When hexagonal molybdenum disilicide (MoSi₂) (P6₂22) is calculated with r²SCANh, the enthalpy of formation is -0.49 eV/atom. Experiment gives MoSi2 (I4/mmm) a formation enthalpy of -132 kJ/mol (298 K, Knudsen effusion).
When LiMg5Sn5VN12 (Pc) is calculated with DFT-r2SCAN, the enthalpy of formation is -0.58 eV/atom.
When monoclinic Ti₂Al₂SiO₉ (C2/c) is calculated with DFT-r2SCAN, the enthalpy of formation is -3.17 eV/atom.
When tetragonal Ag₂Ba₃Si₂Te₈ (I4̄2d) is calculated with r²SCAN+rVV10, the enthalpy of formation is -0.92 eV/atom.
When cubic Ho₃S₄ (holmium sulfide) (I4̄3d) is calculated with DFT-r2SCAN, the enthalpy of formation is -2.27 eV/atom.
We ran DFT-r2SCAN on Ruddlesden-Popper Al₂La₂SrO₇ and found that its enthalpy of formation is -3.51 eV/atom.
We ran DFT-r2SCAN on monoclinic Al₂CaGeO₆ (P2₁/c) and found that its enthalpy of formation is -2.91 eV/atom.
We ran r²SCAN+rVV10 on Mg2Zr2N3 (R-3m) and found that its enthalpy of formation is -1.47 eV/atom.